First-principles data

crystal, space group, method, volume [Å3/atom], lab value
SrBiO3, #148, PBEsol+D3, 15.9, SrBiO3 (P21/c): volume = 15.38 Å³/atom (diffraction)